PET-MAD-S 1.6 (machine-learned potential) predicts that a neutral Ti interstitial (Ti(i)) in ordered Hf0.2Ti0.8Se1.6Te0.4 (P-3m1, No. 164) (supercell size: 45 atoms, reference: pure elements) (remark: doubtful: it includes the strain energy of another functional's geometry) has an E_form of -1.22 eV.

GGA-PBEsol predicts that Ag4Ge2La3Sn2 (C2/m, No. 12) has a DOS within ~0.4 eV of EF of 0.312 states/eV per atom.

r²SCAN gives a neutral missing Si atom (v(Si)) in AuCu2S4Si (I-42m, No. 121) (supercell size: 32 atoms, reference: pure elements) an E_form of 4.03 eV.

HSE predicts that a neutral O vacancy (site 2 of 4) in BaLaNiBiO6 (Cm) (30-atom cell) has a calculated widest DOS gap near the Fermi level EF of 0.916 eV and a calculated energy of the lowest unoccupied state relative to the highest occupied state of 0.916 eV.

HSE gives the (11-20) surface plane of Mg3N2 (R-3c, No. 167) (5.4 Å thick) a calculated lowest direct band-gap energy E_dir of 1.017 eV. In experiments on bulk Mg3N2 (Ia-3), the band gap is 2.8 eV.

r²SCAN+rVV10 gives a neutral Ge vacancy in Ta2Mn3Ge (P63/mmc) (36-atom cell, from the pure elements) an E_form of 4.10 eV.

HSE gives a Sn-for-Pt substitution (Sn(Pt)) in L12 Pt3Ti (Pm-3m, No. 221) (1 in every 24 substituted) a DOS within ~0.4 eV of EF of 0.583 states/eV per atom.

GGA-PBEsol gives a neutral missing Pd atom (v(Pd)) (site 1 of 4) in MgPd9Ti2 (P4/mmm, No. 123) (supercell size: 48 atoms, reference: pure elements) an E_form of 1.71 eV.

HSE predicts that a (001)-oriented film of Al8Ir2Rh (about 11 Å thick, orientation given in the ordered crystal's axes, with gallium in place of the outermost aluminum) has a calculated bandgap energy of 0.00 eV.

PET-MAD-S 1.6 (machine-learned potential) gives PdPtSi2 (Pmc21, No. 26) a lowest optical-branch frequency at the BZ center (negative for an imaginary mode) of 46.11 1/cm.

HSE predicts that a neutral missing F atom (v(F)) in BrF4K (I4/mcm, No. 140) (24-atom supercell) has a calculated energy of the lowest unoccupied state relative to the highest occupied state of 2.738 eV, a total spin magnetic moment of the cell of 1 Bohr magnetons and a maximum site-projected spin moment of 0.364 Bohr magnetons.

r²SCAN+rVV10 predicts that a neutral Sc-on-Al antisite (Sc(Al)) (6-fold site) in Al5CoSc3 (Amm2, No. 38) (36-atom supercell) has a DOS within ~0.4 eV of EF of 0.505 states/eV per atom.

SCAN gives AlCuPt2 (P4/mmm, No. 123) a DOS within ~0.4 eV of EF of 0.210 states/eV per atom.

GGA-PBEsol gives the (001) surface of V2Ni3 (Cmcm) (8.2 Å film) an E_surf of 2.56 J/m².

r²SCAN gives the (10-10) surface plane of Co2Pd (P-62m, No. 189) (15.5 Å thick) a DOS within ~0.2 eV of EF of 0.720 states/eV per atom, a spin polarisation of the electronic states near the Fermi level of -65.86 % and a maximum site-projected spin moment of 2.198 Bohr magnetons.

GGA-PBEsol gives the (010) surface plane of Cu2Ti (Cmcm, No. 63) (4.5 Å thick) a work function φ of 4.59 eV.